Calculated properties

[HSE06@PBE] orthorhombic tin monosulfide (Pnma): theoretical lowest direct band-gap energy E_dir = 1.239 eV; vs measured: smallest direct gap 1.5 eV (orthorhombic alpha)
[optB86b-vdW] tetragonal germanium disulfide (P42/nmc): theoretical lowest direct band-gap energy E_dir = 1.195 eV